Computed values

According to r²SCAN, AgBiO2 in P21/m has a volume of 17.9 Å^3/atom.
At the r²SCAN+D3(BJ)-ATM level, KNaAsH in P3m1 shows a volume of 24.0 Å^3/atom.
At the DFT-LDA level, intermetallic NbNi₄ in #87 shows a volume of 11.4 Å^3/atom.
At the PET-OMAD-S (machine-learned potential) level, the scandium palladium magnesium silicide Sc₃Pd₂Mg₃Si in #189 (remark: doubtful: it relaxed to a cell whose proportions differ from the given one's by over 8%) shows a volume of 18.9 Å^3/atom.
According to PET-OMat-S (machine-learned potential), intermetallic Ru₂Cu in #187 has a volume of 13.4 Å^3/atom.
At the SevenNet-0 (machine-learned potential) level, intermetallic Ta₂NbPt in #225 shows a volume of 17.3 Å^3/atom.
According to GGA-PBEsol, Pt₂Cu₂AsPS₄ in #8 (at 8 GPa) has a volume of 15.8 Å^3/atom.
At the r²SCAN level, YVO₄ (yttrium vanadate) in #125 shows a volume of 11.7 Å^3/atom. As measured, YVO4 (I41/amd) has a volume of 13.28 Å³/atom (diffraction).
At the HSE level, intermetallic PtCu₂Al in #216 shows a volume of 13.3 Å^3/atom.
At the GGA-PBEsol level, Ta₂ZrSi₂C₅ in #156 shows a volume of 12.9 Å^3/atom.
At the GGA-PBEsol level, Fr₄Na₄TeSe₃ in #107 shows a volume of 35.3 Å^3/atom.
At the r²SCAN level, CaInGeH in #156 shows a volume of 20.3 Å^3/atom.
At the SevenNet-0 (machine-learned potential) level, intermetallic Pt₂Pd₃Li in #123 shows a volume of 14.6 Å^3/atom.
According to r²SCAN, Li2TiF6 in Fm-3m has a volume of 12.1 Å^3/atom. Measurements on Li2TiF6 (P42/mnm) find a volume of 10.64 Å³/atom (diffraction).
According to r²SCAN, the calcium magnesium bismuth nitride CaMg₃Bi₂N₆ in #1 has a volume of 15.3 Å^3/atom.
At the Stillinger-Weber (force field) level, Cd2Zn3Te5 in R3m shows a volume of 30.5 Å^3/atom.